{"compound": "NiAs-type nickel antimonide", "system": "uniaxial strain ∥ [0001]: +2%", "method": "PBEsol", "density of states within about 0.2 eV of the Fermi level [states/eV per atom]": 0.483, "mean Fermi velocity [10⁵ m/s]": 6.367, "energy relative to the unstrained cell [meV/atom]": 2.531, "uniaxial stress, positive in tension [GPa]": 2.762}
{"compound": "ordered Hf0.75Zr0.25O2", "space_group": "Amm2, #38", "system": "uniaxial strain ∥ [100]: -1.6%", "method": "r2SCAN+rVV10", "electron effective mass [electron masses]": 0.90}
{"compound": "ZnGePSb", "space_group": "Pmm2, #25", "method": "PET-MAD-S 1.6 (machine-learned potential)", "remark": "without LO-TO splitting", "highest zone-center phonon [cm⁻¹]": 336}
{"compound": "ordered CdSe0.75Te0.25", "space_group": "Cm, #8", "system": "shear strain of +1.12% between the [010] and [100] directions", "method": "SCAN", "electron effective mass [electron masses]": 0.08}
{"compound": "WCoPtNi", "space_group": "Pmmm", "method": "PBE", "remark": "doubtful: it includes the strain energy of another functional's geometry", "formation energy [eV per atom]": 0.0}
{"compound": "α-quartz silicon dioxide", "system": "biaxially strained by +1.5% in the (0001) plane", "method": "PET-OMat-S (machine-learned potential)", "energy relative to the unstrained cell [meV/atom]": 1.644, "mean in-plane stress, positive in tension [GPa]": 1.292}
{"compound": "Li2ZrMoO6", "space_group": "R3, #146", "method": "CHGNet 0.3.0 (machine-learned potential)", "lowest optical phonon at the zone centre (negative if imaginary) [cm⁻¹]": 126.5}
{"compound": "LuBiAl2O6", "space_group": "P4/mmm, #123", "method": "PBE", "density [g/cm³]": 8.530, "mean distance to the nearest neighbour [Å]": 2.016, "lattice constant a [Å]": 5.283, "lattice constant c [Å]": 3.724, "mean distance from the Bi site to its 12 nearest neighbours [Å]": 2.664}
{"compound": "molybdenum mononitride (MoN)", "space_group": "P63/mmc, #194", "method": "PET-OMat-S (machine-learned potential)", "elastic Debye temperature [K]": 725.5}
{"compound": "InGa3Al2Sb6", "space_group": "P3m1, #156", "method": "MACE-MPA-0 (machine-learned potential)", "shear modulus (Hill average) [GPa]": 23.60, "Young's modulus (Hill average) [GPa]": 60.86, "elastic constant C11 [GPa]": 85.21, "elastic constant C12 [GPa]": 31.87, "elastic constant C13 [GPa]": 26.65, "elastic constant C33 [GPa]": 93.48}
{"compound": "wurtzite aluminum antimonide", "space_group": "P63mc, #186", "method": "PBEsol", "density [g/cm³]": 4.211, "mean distance to the nearest neighbour [Å]": 2.668, "lattice constant a [Å]": 4.350, "lattice constant c [Å]": 7.158, "mean distance from the Al site to its 4 nearest neighbours [Å]": 2.671, "measured": "AlSb (sphalerite, F-43m): density 4.218 g/cm³"}
{"compound": "ditantalum silicide (Ta2Si)", "space_group": "Fm-3m, #225", "method": "rev-vdW-DF2", "lowest optical phonon at the zone centre (negative if imaginary) [cm⁻¹]": 116.3}
{"compound": "Sr2InNbO6", "space_group": "Fm-3m, #225", "method": "PBEsol", "volume [Å³ per atom]": 14, "measured": "Sr2InNbO6 (P21/c): volume 13.36 Å³/atom (diffraction)"}
{"compound": "hexagonal BaTiO3", "space_group": "P63/mmc", "system": "-2% uniaxial strain along [0001]", "method": "r2SCAN", "calculated band gap [eV]": 2.1, "measured": "unstrained BaTiO3 (P4mm): band gap 3.1 eV (powder, diffuse reflectance)"}
{"compound": "VNb2TaO8", "space_group": "P2/m, #10", "method": "PBEsol", "density of states within about 0.4 eV of the Fermi level [states/eV per atom]": 0.461, "spin polarisation near the Fermi level [%]": 32.30, "largest spin moment on one atom [μB]": 1.744}
{"compound": "VAsCl", "space_group": "Amm2, #38", "system": "biaxially strained by -4.5% in the (100) plane", "method": "r2SCAN+rVV10", "density of states within about 0.4 eV of the Fermi level [states/eV per atom]": 0.431, "spin polarisation near the Fermi level [%]": 20.88}